| Crystal | Symmetry | Functional | Calculated least direct gap [eV] | experiment |
|---|---|---|---|---|
| chalcopyrite AuInS₂ | - | HSE | 0.31 | - |
| BaS3 | P-421m | HSE | 2.47 | BaS3 (P-421m): optical gap = 2.6 eV (give or take 0.1, at room temperature, from a Tauc plot of transmittance, on a polycrystalline film) |